crystal  symmetry  case  theory  result  experiment
Co2ZnSn  Fm-3m  +2.4% (110) biaxial strain, out-of-plane dimension fixed  PBEsol  lowest optical phonon at the zone centre (negative if imaginary) 151.1 cm⁻¹  -
RhClBr2  C2/m  -  r2SCAN+D3(BJ)-ATM  mean electron effective mass 1.26 m_e  -
IrWO5  Amm2  -  r²SCAN  lowest optical phonon at the zone centre (negative if imaginary) 81.30 cm⁻¹  -
Ag2B2Te3Se  C2  -  LDA  mean electron effective mass 0.23 m_e  -
Ba3Ti2SnO9  P-3m1  -  r²SCAN  lowest optical phonon at the zone centre (negative if imaginary) -33.45 cm⁻¹  -
Ba2AlTaO6  Fm-3m  +1% uniaxial deformation along [001]  WC  calculated smallest direct gap 3.544 eV  -
Ti4CdC2P  P-6m2  on the lattice of Ti4InC2P  HSE06  calculated band gap 0.00 eV  -
RbYS2  P63/mmc  (10-10) plane strained biaxially by +1.5%  PET-OMat-S (machine-learned potential)  volume 28.2 Å³/atom  unstrained RbYS2 (R-3m): volume = 26.95 Å³/atom (302 K, diffraction)